Q: What does r²SCAN give for LaEu2Pt3Pb3 (space group No. 38)?
A: The Eu 4f electron count per atom (filled states) is 6.8, the occupied Eu 4f band center relative to the Fermi level is -0.32 eV, the Pt 5d electron count per atom (filled states) is 9.0, the occupied Pt 5d band center relative to the Fermi level is -3.15 eV, the Pb 6s electron count per atom (filled states) is 1.5 and the occupied Pb 6s band center relative to the Fermi level is -8.89 eV.

In the lab, SrMnO3 (4H hexagonal perovskite, P63/mmc) shows a band gap of 2.5 eV (film, UV-Vis transmission).
Task: estimate the HSE result for cubic perovskite strontium manganite.
Answer: calculated smallest direct band-gap energy Eg,dir 1.91 eV

Task: estimate the r²SCAN+rVV10 result for CsCdBrCl2 (space group No. 123).
Answer: energy spacing of the two uppermost valence bands 0.13 eV

Task: estimate the r²SCAN+rVV10 result for Ba7Br2Cl12 (space group No. 174).
Answer: shear modulus μ 13.1 GPa, Young's modulus of elasticity 34.8 GPa, Poisson's ratio ν 0.33, crystal density 4.06 g/cm3, bulk modulus B 34.7 GPa and elastic anisotropy (universal index) 0.06

Q: What does r²SCAN give for CaVB4 (space group No. 191)?
A: The wavelength of the dip in R(λ) is 560 nm and the reflectance at the dip minimum is 43 %.

Q: What does GW (G0W0@r²SCAN) give for NbV2O6 (space group No. 1)?
A: The calculated bandgap energy is 1.3 eV.

Task: estimate the r²SCAN result for KH3P2O6 (space group No. 14).
Answer: B/G ratio 2.27, longitudinal speed of sound 4.33 km s⁻¹, transverse speed of sound 2.28 km s⁻¹, average sound velocity 2.55 km s⁻¹, Debye temperature θD 325 K and lower limit of lattice thermal conductivity 0.91 W/(m·K)

Task: estimate the r²SCAN shifted to the HSE06 gap result for KLi2Pu2O7 (space group No. 12).
Answer: refractive index nearly perpendicular to (100) at a wavelength of 589 nm 2.29, refractive index nb at 589 nm 2.43 and principal index of refraction at λ = 589 nm with vibration direction 4° from c 2.91

Q: What does r²SCAN give for CrRh5Zn4 (space group No. 123)?
A: The E_f is -0.4 eV atom⁻¹.

Q: What does r²SCAN give for Ta2Co5ZnB2 (space group No. 127)?
A: The Bader partial charge averaged over Ta sites is 1.34 e, the Bader partial charge averaged over Co sites is -0.30 e, the Bader partial charge averaged over Zn sites is 0.08 e and the Bader partial charge averaged over B sites is -0.62 e.

Task: estimate the r²SCAN+rVV10 result for Tm2S2ICl (space group Pmm2).
Answer: mh* (∥ a) 0.27 m0, hole mass along the b-axis 1.7 m0 and c-axis hole mass mh,c 18 m0

Q: What does HSE give for Sr5Ca3Mn7FeO24 (space group No. 8)?
A: The calculated single-spin-channel band gap is 2.06 eV.

Q: What does r²SCAN+rVV10 give for BaAg4Te3 (space group No. 123)?
A: The bandgap pressure coefficient αP is -49.2 meV/GPa, the calculated band-gap deformation potential dE_g/d ln V is 2.41 eV, the calculated dE_g^dir/d ln V is 2.74 eV and the bulk modulus B is 49.0 GPa.

Task: estimate the HSE result for GdTbAg2Se4 (space group No. 35) (remark: 4f levels left out).
Answer: calculated smallest direct band-gap energy Eg,dir 1.82 eV

Task: estimate the r²SCAN result for AgI3O8 (space group No. 30).
Answer: mh* (∥ a) 7.8 m0, c-axis hole mass mh,c 26 m0 and hole mass along the b-axis 28 m0

Q: What does r²SCAN+rVV10 give for Ni2In-type Rb2S (space group P63/mmc)?
A: The calculated bandgap energy is 2.7 eV.